At the optB88-vdW level, SrCu2O3 in Cmmm (at 3 GPa) shows a density of states within about 0.2 eV of the Fermi energy of 0.313 states/eV per atom.
According to PBE+D3(BJ), P2 Pb1 Sn1 in R3m (+4.5% biaxial strain in the (0001) plane) has a volume per atom of 32.5 A^3/atom.
At the LDA (VWN) level, ZrTi2TaVN5 in Imm2 shows a density of states within about 0.2 eV of the Fermi energy of 0.572 states/eV per atom, a spin polarisation near the Fermi level of 9.99 % and a largest atomic spin magnetic moment of 0.409 μB.
Experiment gives SrTiO3 (Pm-3m) a density of 5.1 g/cm³ (synthetic, specific gravity). According to GGA-PBEsol, strontium titanate in Amm2 has a theoretical density of 5.145 g/cc, an average nearest-neighbor distance of 2.072 Å, a lattice constant a of 3.893 Å, a unit-cell parameter b of 5.514 Å, a unit-cell edge length c of 5.518 Å and an average distance from the Sr site to its 12 nearest neighbors of 2.757 Å.
According to GGA-PBE, Bi2 Fe1 La1 O6 in R3 (remark: doubtful: it includes the strain energy of another functional's geometry) has a formation energy from the elements of -1.67 eV/atom.
According to GFN1-xTB (tight binding), 4H-SiC in P63mc (-2.4% uniaxial strain along [0001]) has a lowest zone-center optical phonon frequency (negative if imaginary) of 165.1 cm⁻¹.
At the DFT-LDA level, Ga1 In1 S3 in Cm (+0.75% biaxial strain in the (010) plane) shows a maximum first-shell S–neighbour separation r_max of 2.673 Å and a perpendicular strain ε_⊥ along the (010) normal of -0.446 %.
Experimentally, Co (Fm-3m) has a Young's modulus of 199.7 GPa (β (fcc), 298 K) and a C11 of 225 GPa (298 K). Experimentally, Co (P63/mmc) has a shear modulus of 79.3 GPa. According to RPBE, fcc cobalt has a density of states within about 0.2 eV of the Fermi energy of 1.189 states/eV per atom, an average band velocity magnitude at E_F of 3.710 10⁵ m/s, a spin polarisation near the Fermi level of -73.89 %, a Hill shear modulus of 93.23 GPa, a Young's modulus (Voigt–Reuss–Hill average) of 239.9 GPa and a C11 of 262.1 GPa.
According to GGA-PBE, C1 Ge3 Ta4 in Pm has a theoretical density of 12.04 g/cc, an average nearest-neighbor distance of 2.367 Å, a lattice constant a of 7.091 Å, a unit-cell parameter b of 2.927 Å, a unit-cell edge length c of 7.145 Å and a conventional unit-cell parameter β of 117.5 °.
According to GGA-PBEsol, silica in Ima2 (+2% biaxial strain in the (001) plane, other dimensions held) has a strain energy of 4.776 meV/atom and a mean in-plane stress σ_∥ (positive = tensile) of 2.494 GPa.
When Li16 N8 Nb2 O1 (R-3) is measured, a = 5.984 Å (single crystal, single-crystal diffraction). According to GGA-PBE, Li16 N8 Nb2 O1 in R3̄ has a lattice constant a of 5.974 Å, a unit-cell edge length c of 25.44 Å, a theoretical density of 2.692 g/cc, an average nearest-neighbor distance of 2.011 Å, a shortest bond length from O to its first coordination sphere of 1.968 Å and a maximum first-shell O–neighbour separation r_max of 2.040 Å.
At the MACE-MPA-0 (machine-learned potential) level, C1 N4 Ti4 V1 in R3m shows a volume per atom of 9.5 A^3/atom.